{"compound": "Mn3Ge", "space_group": "Pm-3m", "system": "neutral Ge vacancy, 32-atom cell", "method": "DFT (PBEsol)", "mean outward shift of the defect site's first shell of neighbours [Å]": -0.074, "largest shift of a host atom [Å]": 0.074}
{"compound": "V3W", "space_group": "Fm-3m", "method": "DFT (PBEsol)", "volume [Å³/atom]": 13.6}
{"compound": "C49 HfSi2", "system": "neutral silicon vacancy defect (next to 6 Hf and 2 Si), 30-atom cell, Hf-rich", "method": "LAK", "remark": "doubtful: it includes the strain energy of another functional's geometry", "formation energy [eV]": -0.41}
{"compound": "wurtzite CuI", "space_group": "P63mc", "system": "selenium-for-iodine substitution, 1 in 18", "method": "GFN1-xTB (tight binding)", "computed widest gap near the Fermi level [eV]": 2.473, "computed gap between filled and empty levels [eV]": 0.000, "lab value": "undoped CuI (γ, zincblende, F-43m): band gap = 3.12 eV (0 K, direct)"}
{"compound": "ordered AlP0.6As0.4(100) surface", "space_group": "Imm2", "system": "7.9 Å film", "method": "r2SCAN meta-GGA", "electron affinity [eV]": 4.26}
{"compound": "LuYAl2O6", "space_group": "Imm2", "system": "zirconium-for-lutetium substitution, 1 in 4", "method": "DFT (PBEsol)", "computed widest gap near the Fermi level [eV]": 3.862, "computed gap between filled and empty levels [eV]": 0.224}
{"compound": "wurtzite AlAs(11-20) surface", "system": "6.0 Å film", "method": "HSE06 hybrid DFT", "computed band gap [eV]": 1.63, "lab value": "bulk AlAs (F-43m): band gap = 2.2 eV (298 K)"}
{"compound": "rutile HfO2(001) surface", "system": "8.0 Å film", "method": "vdW-DF-C09", "ionization energy [eV]": 5.08}
{"compound": "gamma-MoNi3(100) surface", "system": "6.4 Å film", "method": "DFT (PBE)", "work function [eV]": 4.94}
{"compound": "RuPd2NiGe2", "space_group": "P4/nmm", "method": "DFT (PBEsol)", "density of states within about 0.4 eV of the Fermi level [states/eV per atom]": 0.613}
{"compound": "4H-SiC", "space_group": "P63mc", "system": "(10-10) surface, 5.4 Å film, hydrogen-capped", "method": "GLLB-SC", "computed band gap [eV]": 5.02, "lab value": "bulk SiC (4H, P63mc): band gap = 3.2 eV (scanning tunnelling spectroscopy)"}
{"compound": "Y2Sc3N5(010) surface", "space_group": "Immm", "system": "9.3 Å film", "method": "DFT (PBEsol)", "mean distance to the nearest neighbour [Å]": 2.226, "distance between the film's outermost nuclei [Å]": 7.082, "shortest distance between two atoms [Å]": 2.140}